Computed values

[r2SCAN+rVV10] magnesium orthotitanate (space group P4122): mass per unit volume = 3.58 g/cm^3, formation energy ΔE_cp relative to the most competing phases = 12 meV/atom, E_coh = 6.05 eV per atom; vs lab value: density 3.52 g/cm³ (tetragonal)
[HSE06] SrPb3GeSe5 (space group Cm): computed VBM–CBM gap = 1.4 eV
[r2SCAN] NdZn2 (space group Imma): mean atomic volume = 21 A^3/atom; vs lab value: volume 21.44 Å³/atom (diffraction)
[r2SCAN+rVV10] beta-vanadium(V) oxide: mass per unit volume = 3.87 g/cm^3, E_coh = 5.94 eV per atom; vs lab value: V2O5 (Pmmn): cohesive energy 5.68 eV per atom (atomization enthalpy at 298 K, from measured heats, thermochemical cycle); V2O5 (orthorhombic, Pmmn): density 3.35 g/cm³
[HSE06] Cs2Sn2BrCl5 (space group P21/c): computed VBM–CBM gap = 3.3 eV
[PBEsol] PdH (space group Fm-3m): clean-limit coherence length = 8 nm, λ × mean-squared phonon energy = 1747 meV², relative spread of the superconducting gap Δ_k across the Fermi surface = 36 %, London magnetic penetration depth of the defect-free crystal = 49 nm, ω_log = 23.0 meV
[r2SCAN+rVV10] La2Sb (space group I4/mmm): mass per unit volume = 6.81 g/cm^3, formation energy ΔE_cp relative to the most competing phases = -36 meV/atom, E_coh = 4.84 eV per atom, Fermi-level density of states = 0.91 per eV per atom; vs lab value: density 6.87 g/cm³ (298 K, X-ray density)
[r2SCAN+rVV10] mercury polonide (space group P63/mmc): mean atomic volume = 30 A^3/atom; vs lab value: HgPo (Fm-3m): volume 30.52 Å³/atom (diffraction)
[r2SCAN] LaRuGeSi (space group Cmcm): mass per unit volume = 7.13 g/cm^3, formation energy ΔE_cp relative to the most competing phases = -28 meV/atom, E_coh = 5.60 eV per atom, Fermi-level density of states = 0.34 per eV per atom
[r2SCAN, of the electrons alone, at long wavelengths] RuSi2P2 (space group Cc): refractive index = 4.012, optical birefringence = 0.153
[r2SCAN+rVV10] InGeTe (space group R-3m): formation energy = -0.3 eV per atom
[r2SCAN] CsScSn (space group P4/nmm): mean atomic volume = 40 A^3/atom